DFT results

Calculations on a neutral interstitial H atom (H$_{\mathrm{i}}$) in HfSnSe$_{4}$ (P$\bar{3}$m1, No. 164) (24-atom supercell, elemental reference states) with PET-OMat-S+D3(BJ) (machine-learned potential) yield a formation energy of 0.53 eV. With DFT-PBEsol, we obtain for α-quartz germania a volume of 13.6 Å³ per atom. Measurements on it find a volume of 13.53 Å³/atom (diffraction).